DFT results

At the MACE-MPA-0 (machine-learned potential) level, NaCoCl3 (sodium cobalt chloride) in Cmcm shows a shear modulus (Hill average) of 17.98 GPa and a Young's modulus (Hill average) of 46.47 GPa.
According to SevenNet-l3i5 (machine-learned potential), HfV2MoN4 (hafnium vanadium molybdenum nitride) in P2/m has a shear modulus (Hill average) of 101.7 GPa, a Young's modulus (Hill average) of 269.6 GPa, a Poisson's ratio (Hill average) of 0.326, a longitudinal speed of sound in a polycrystal of 6.613 km/s, a transverse speed of sound in a polycrystal of 3.361 km/s and an elastic Debye temperature of 521.0 K.
According to MACE-MPA-0 (machine-learned potential), the Fe-Ni compound Fe2Ni in C2/m has a shear modulus (Hill average) of 53.85 GPa and a Young's modulus (Hill average) of 144.7 GPa.
At the MACE-MPA-0 (machine-learned potential) level, Ga2AlAs3 (gallium aluminum arsenide) in P3m1 shows a shear modulus (Hill average) of 34.05 GPa, a Young's modulus (Hill average) of 88.11 GPa, an elastic constant C11 of 127.0 GPa, an elastic constant C12 of 49.73 GPa, an elastic constant C13 of 38.73 GPa and an elastic constant C33 of 132.7 GPa.
At the PET-OMAD-S+D3(BJ) (machine-learned potential) level, CuAu-ordered GaInP2 in P-4m2 shows a shear modulus (Hill average) of 34.37 GPa, a Young's modulus (Hill average) of 89.71 GPa, an elastic constant C11 of 130.2 GPa, an elastic constant C12 of 37.37 GPa, an elastic constant C13 of 61.25 GPa and an elastic constant C33 of 110.6 GPa.
According to PET-MAD-S 1.6 (machine-learned potential), HgSTe5Zn5 in P3m1 has a shear modulus (Hill average) of 22.09 GPa, a Young's modulus (Hill average) of 57.48 GPa, an elastic constant C11 of 76.34 GPa, an elastic constant C12 of 34.50 GPa, an elastic constant C13 of 28.53 GPa and an elastic constant C33 of 98.84 GPa.
When BaZrO3 (Pm-3m) is measured, the shear modulus is 97.2 GPa (polycrystal, 96% dense, 298 K) and the Young's modulus is 243 GPa. At the GGA-PBEsol level, cubic BaZrO3 in Pm-3m shows a shear modulus (Hill average) of 98.98 GPa, a Young's modulus (Hill average) of 246.9 GPa, an elastic constant C11 of 322.5 GPa, an elastic constant C12 of 83.17 GPa and an elastic constant C44 of 87.17 GPa.
At the MACE-MPA-0 (machine-learned potential) level, InGaN2 (indium gallium nitride) in P4/mmm shows a shear modulus (Hill average) of 105.5 GPa, a Young's modulus (Hill average) of 265.7 GPa, an elastic constant C11 of 335.0 GPa, an elastic constant C12 of 73.77 GPa, an elastic constant C13 of 133.8 GPa and an elastic constant C33 of 301.1 GPa.
As measured, unstrained BaTiO3 (cubic, Pm-3m) has a Young's modulus of 120 GPa (ceramic, above Tc), a C11 of 214 GPa, a C12 of 140 GPa and a C44 of 119 GPa. As measured, unstrained BaTiO3 (tetragonal, P4mm) has a shear modulus of 67 GPa (polycrystal, 293 K). According to GGA-PBE, BaTiO3 (barium titanium oxide) in Pm-3m (using the BaTaO3 cell parameters) has a shear modulus (Hill average) of 90.72 GPa, a Young's modulus (Hill average) of 218.9 GPa, an elastic constant C11 of 213.7 GPa, an elastic constant C12 of 79.66 GPa and an elastic constant C44 of 111.1 GPa.
Experimentally, LiNbO3 (R3c) has a shear modulus of 66.86 GPa (trigonal, single crystal, 298 K, Hill average of single-crystal constants, adiabatic, ultrasonic pulse), a Young's modulus of 170 GPa, a C11 of 201.8 GPa (single crystal, congruent composition), a C12 of 53 GPa (single crystal, constant field) and a C13 of 75 GPa (single crystal, constant field). At the GGA-PBE level, trigonal LiNbO3 shows a shear modulus (Hill average) of 56.79 GPa, a Young's modulus (Hill average) of 144.2 GPa, an elastic constant C11 of 185.1 GPa, an elastic constant C12 of 58.06 GPa and an elastic constant C13 of 60.16 GPa.
According to r²SCAN, niningerite (MgS) has a shear modulus (Hill average) of 58.47 GPa, a Young's modulus (Hill average) of 141.6 GPa, an elastic constant C11 of 154.3 GPa, an elastic constant C12 of 45.11 GPa and an elastic constant C44 of 61.19 GPa.
According to PET-MAD-S 1.6+D3(BJ) (machine-learned potential), N8Si3Zr3 in P-6 has a shear modulus (Hill average) of 37.91 GPa, a Young's modulus (Hill average) of 102.2 GPa, an elastic constant C11 of 141.2 GPa, an elastic constant C12 of 99.34 GPa, an elastic constant C13 of 59.31 GPa and an elastic constant C33 of 323.0 GPa.